DFT results

Crystal	Symmetry	System	Method	Remark	Result	experiment
Ca4Te3Se	Pm-3m	bismuth substitutional on calcium (BiCa) (next to 2 Se and 4 Te), doped with 6.25% bismuth	GGA-PBEsol	doubtful: the moment doesn't fit the electron count, so bands are partly filled on this k-mesh	net spin moment of the cell 0.778 μB; largest spin moment on one atom 0.189 μB	-
ScAlN2	P4/mmm	-	PET-MAD-S 1.6 (machine-learned potential)	-	bulk modulus 216 GPa	-
Ga3AlN4	P3m1	(11-20) slab, 6.4 Å thick	WC	-	calculated smallest direct gap 1.964 eV	Ga3AlN4 (alloy, P63mc): band gap = 3.95 eV (film, 106 nm, 300 K, spectroscopic ellipsometry)
BiInAsSb	R3m	(11-20) surface, 8.2 Å film	GGA-PBEsol	-	density of states within about 0.2 eV of the Fermi level 0.370 states/eV per atom	-
MgV2O6	Amm2	-	GGA-PBEsol	-	volume 15 Å³/atom	MgV2O6 (C2/m): volume = 11.28 Å³/atom (diffraction)
HfZrO4	Pmmn	-	HSE06@PBE	-	calculated smallest direct gap 6.236 eV	-
ZrO2	P4_2/nmc	(100) slab, 3.6 Å thick	r²SCAN	-	calculated smallest direct gap 4.200 eV	ZrO2 (tetragonal, P42/nmc): smallest direct gap = 5.87 eV (film, nanostructure, 5 nm layers in Al2O3 nanolaminate, Al2O3 absorption subtracted, optical transmission and reflection)
Ge2SSe	P2_1/m	2D form, 4-layer-thick film	r²SCAN	doubtful	hole mass (harmonic mean over directions) 0.753 m_e	-
PdPt3Ge2Si2	Pm	-	GGA-PBE	-	mean distance from Pt to its 10 nearest neighbours 2.737 Å; mean distance from Pd to its 10 nearest neighbours 2.728 Å	-
orthorhombic TiNiSi	Pnma	(001) surface, 3.5 Å film	DFT-LDA	doubtful: it includes the strain energy of another functional's geometry	surface energy 2.8 J/m2	-
Pb6SeS5	C2/m	(010) slab, 19.2 Å thick	GGA-PBE	-	electron affinity 4.1 eV	-
WMoSi4	-	(100)-oriented film, approximately 8 Å in thickness, {001}-oriented with respect to the parent tetragonal axes	GGA-PBEsol	-	work function 4.5 eV	-